[r2SCAN+D4] tetragonal AsGa2AlN4 (space group P-4m2), under 3 GPa pressure: mean atomic volume = 11.8 A^3/atom
[DFT (PBEsol)] rhombohedral LiHP2O6 (space group R32) (remark: doubtful): hole effective mass (harmonic mean over directions) = 3.701 m_0
[WC] Hf2Ti2CN3 (space group Pmm2), +5.4% shear strain between [010] and [001]: D(E) averaged from about 0.2 eV below to about 0.2 eV above EF = 0.357 states/eV per atom
[AM05] tetragonal Na4SSe (space group P4/mmm), biaxial ε∥ = +1%, (001) plane (remark: doubtful): hole effective mass (harmonic mean over directions) = 0.870 m_0
[MACE-MPA-0 (machine-learned potential)] SnO2 (space group C2/c): mean atomic volume = 17.0 A^3/atom [lab value: SnO2 (P42/mnm): volume = 11.92 Å³/atom (diffraction)]
[r2SCAN meta-GGA] tetragonal LaInSb (space group I41md): mean atomic volume = 31.2 A^3/atom
[PET-OMat-S (machine-learned potential)] wurtzite BP, biaxial ε∥ = +1%, (0001) plane: mean atomic volume = 12.0 A^3/atom [lab value: unstrained BP (F-43m): volume = 11.68 Å³/atom (diffraction)]
[DFT (PBEsol)] rutile NbO2 (space group P42/mnm): mean atomic volume = 11.6 A^3/atom [lab value: NbO2 (I41/a): volume = 11.69 Å³/atom (diffraction)]
[PBE+D3(BJ)] trigonal Hf2TiSe6 (space group P-3m1): elastic stiffness c44 = 16.39 GPa
[HSE06@PBE] SrAl6ZrO12 (space group C2), -3% biaxial strain in the (100) plane, other dimensions held: computed electronic band gap = 5.74 eV
[DFT (PBE)] wurtzite CdO: mean atomic volume = 17.2 A^3/atom [lab value: CdO (Fm-3m): volume = 12.94 Å³/atom (diffraction)]
[PBE0@PBE] Bi2S3, 2D sheet, biaxial in-plane strain ε = +1%: computed smallest direct gap = 2.661 eV
[vdW-DF-C09] marcasite-type RuSb2, +2.4% equibiaxial strain in (001), other strain components zero: strain energy Es = 26.16 meV/atom, mean in-plane stress (negative in compression) = 7.532 GPa
[rev-vdW-DF2] Mo4SSe7 (space group Pm), -2.4% uniaxial strain along [100]: hole effective mass (harmonic mean over directions) = 1.024 m_0, strain energy Es = 6.355 meV/atom, stress along the uniaxial loading direction (positive for tension) = -4.139 GPa
[MACE-MPA-0 (machine-learned potential)] tetragonal Ba2HfTe4 (space group I4/mmm): mean atomic volume = 38.6 A^3/atom
[r2SCAN meta-GGA] cubic perovskite RbPbI3 (remark: doubtful: it includes the strain energy of another functional's geometry): ΔEf = -1.24 eV/atom
[SevenNet-0 (machine-learned potential)] tetragonal BiSbO4 (space group P-4m2) (remark: without LO-TO splitting): highest-frequency Γ mode without LO–TO splitting = 553 cm⁻¹ [lab value: BiSbO4 (C2/c): highest zone-centre phonon = 783 cm⁻¹ (powder, Raman)]
[DFT (PBE)] BiTaSe4, 2D sheet, -1% in-plane uniaxial strain perpendicular to the shortest lattice vector: lattice parameter a = 3.652 Å, b-axis lattice constant = 6.802 Å, average nearest-neighbor distance = 2.639 Å, thickness between the outermost atoms = 3.479 Å, minimum distance from Ta to its nearest neighbors = 2.508 Å, maximum distance from Ta to its first-shell neighbors = 2.674 Å
[DFT (PBE)] monoclinic Rb4Sb3Br3 (space group Cm): mean atomic volume = 43.2 A^3/atom
[PBE+U] monoclinic Li3Cr2SbO6 (space group C2/m): mean atomic volume = 10.6 A^3/atom
[DFT-LDA] Al2PAs (space group R3m): mean atomic volume = 21.1 A^3/atom
[PBE+U] GdZrCo12P7 (space group P-6): mean atomic volume = 11.8 A^3/atom
[PBE+U] tetragonal Mg9Gd2Os4Zn8 (space group I-42m): lattice parameter a = 9.577 Å, c lattice constant = 10.06 Å
[MACE-MPA-0 (machine-learned potential)] HfZr2Cr (space group Pmmm), -1% biaxial strain in the (010) plane: strain energy Es = 1.678 meV/atom, mean in-plane stress (negative in compression) = -1.299 GPa